Simulation summary

Task: estimate the GGA-PBEsol result for monoclinic NiPt3Si4 (Cm).
Answer: volume per atom 14.1 Å3/atom

Q: What does r²SCAN give for orthorhombic Cd3F2Br2Cl2 (Fmmm)?
A: The volume per atom is 28.6 Å3/atom.

Q: What does GGA-PBEsol give for α-AlLiSi2O6?
A: The volume per atom is 9.8 Å3/atom.
In experiments on it, the volume is 9.72 Å³/atom (diffraction).

Task: estimate the r²SCAN result for ferroelectric LiNbO3 (R3c).
Answer: volume per atom 10.6 Å3/atom
Measurements on LiNbO3 (R3c) find a volume of 10.62 Å³/atom (293 K, diffraction).

Task: estimate the RPBE result for wurtzite AlN (P63mc).
Answer: volume per atom 10.8 Å3/atom
Experiment gives AlN (P63mc) a volume of 10.43 Å³/atom (diffraction).

Task: estimate the LDA result for trigonal W2ReO9 (P-3m1).
Answer: volume per atom 13.5 Å3/atom

Task: estimate the rev-vdW-DF2 result for orthorhombic ordered TlSe0.25S0.75 (Fmm2).
Answer: volume per atom 27.4 Å3/atom

Task: estimate the PET-OMAD-S+D3(BJ) (machine-learned potential) result for trigonal ordered W0.5Mo0.5Se1.5Te0.25S0.25 (P3m1).
Answer: volume per atom 18.9 Å3/atom